r²SCAN gives CrAg$_{5}$P (P4/mmm) (remark: not the ground state) a total magnetic moment per atom of 0.66 μB per atom.

GGA-PBEsol predicts that Pd2MnGa (Fm-3m) has a total magnetic moment per atom of 1.03 μB per atom.

GGA-PBEsol gives Ti$_{8}$CoPd$_{3}$ (P4/mmm) (ε$_{biax}$ = +1% in the (110) plane) a total magnetic moment per atom of 0.03 μB per atom.

SCAN predicts that MnGa2 (P4/mmm) has a total magnetic moment per atom of 0.68 μB per atom.

rMGGAC predicts that HfZrVS6 (P312) has a total magnetic moment per atom of 0.11 μB per atom.

DFT-LDA predicts that Ru$_{6}$CoCu (Pm$\bar{3}$) (remark: doubtful) has a total magnetic moment per atom of 0.18 μB per atom.

GGA-PBEsol predicts that UFeAl (P$\bar{6}$2m) has a total magnetic moment per atom of 0.20 μB per atom.

HLE17 gives FeWS2Se2 (C2/m) a total magnetic moment per atom of 0.51 μB per atom.

rev-vdW-DF2 predicts that Ru$_{6}$Cd$_{5}$P (Immm) has a total magnetic moment per atom of 0.16 μB per atom.

AM05+U gives Cu$_{2}$NiSnO$_{4}$ (P2/m) (moments aligned in the same direction) a total magnetic moment per atom of 0.25 μB per atom.

r²SCAN gives YMn3Ga9 (C2/m, #12) (lattice fixed to that of YMn3Al9) a total magnetic moment per atom of 0.54 μB per atom.

GGA-PBEsol gives Co$_{6}$PtPd (P4/mmm) (uniaxial strain ε = +3.6% along [110]) a total magnetic moment per atom of 1.40 μB per atom.

SOGGA predicts that NaCuFeTeSe (P3m1) has a total magnetic moment per atom of 0.72 μB per atom.

PBEsol+SOC gives Fe$_{3}$Pt (Immm) a total magnetic moment per atom of 2.12 μB per atom. Experiment gives Fe3Pt (Cu3Au (L1_2) type, ordered, Pm-3m) a saturation moment per atom of 2.2 μB (extrapolated to 0 K, magnetization).

HSE06+D3(BJ) gives VTiNbS$_{6}$ (Cm) (-2.25% strain along [010], no Poisson relaxation) a total magnetic moment per atom of 0.22 μB per atom.

DFT-LDA predicts that Nb$_{2}$CrMn$_{3}$Ni$_{6}$ (C2/m) (in the Nb$_{2}$CrMn$_{3}$Ru$_{6}$ lattice) has a total magnetic moment per atom of 1.15 μB per atom.

r²SCAN predicts that Ca$_{2}$IrInO$_{6}$ (C2/m) has a total magnetic moment per atom of 0.20 μB per atom.

r²SCAN gives FePt2Rh (I-4m2) a total magnetic moment per atom of 1.17 μB per atom.

r2SCAN+D3(BJ) gives W$_{3}$VSe$_{8}$ (P$\bar{6}$m2) (ε$_{biax}$ = +0.8% in the (10$\bar{1}$0) plane) a total magnetic moment per atom of 0.08 μB per atom.

r²SCAN gives V$_{7}$Ga$_{2}$O$_{6}$ (C2/m) (in the Ti$_{7}$Ga$_{2}$O$_{6}$ lattice) a total magnetic moment per atom of 0.90 μB per atom.

DFT-LDA gives Co2Pt2PdNi (P4mm) (-0.75% biaxial strain in the (001) plane) a total magnetic moment per atom of 0.88 μB per atom.

HSE gives GeCu$_{3}$O$_{4}$ (Pc) a total magnetic moment per atom of 0.12 μB per atom.

r2SCAN+rVV10 gives SnZrVTe$_{6}$ (Cm) a total magnetic moment per atom of 0.16 μB per atom.

GGA-PBEsol predicts that Ba$_{3}$CaRh$_{2}$O$_{8}$ (P$\bar{3}$m1) has a total magnetic moment per atom of 0.11 μB per atom.

HSE gives U$_{2}$Ir$_{2}$In (P4/mbm) a total magnetic moment per atom of 0.82 μB per atom.

r²SCAN predicts that VAg$_{5}$ (P2/m) (pressure: 6 GPa) has a total magnetic moment per atom of 0.00 μB per atom.

SCAN predicts that ZrVSe$_{4}$ (P2/m) has a total magnetic moment per atom of 0.19 μB per atom.

r²SCAN predicts that Cr$_{3}$Fe$_{2}$Pt (P3m1) (remark: doubtful) has a total magnetic moment per atom of 1.40 μB per atom.

HSE predicts that UCuAs$_{2}$ (P4/nmm) (+1.5% (001) biaxial strain, out-of-plane dimension fixed) has a total magnetic moment per atom of 0.55 μB per atom. In experiments on unstrained UCuAs2 (P4/nmm), the saturation moment per atom is 0.3175 μB (single crystal, magnetisation).

LDA+U predicts that C$_{18}$H$_{19}$Br$_{2}$FeN$_{6}$O$_{3}$S$_{2}$ (Cc) has a total magnetic moment per atom of 0.10 μB per atom.

r2SCAN+rVV10 gives VPt$_{3}$Se$_{5}$Te$_{3}$ (P3m1) a total magnetic moment per atom of 0.14 μB per atom.

MS-B86bl gives MgAu$_{2}$CoC (P4/mmm) (in the MgRh$_{2}$CoC lattice) a total magnetic moment per atom of 0.27 μB per atom.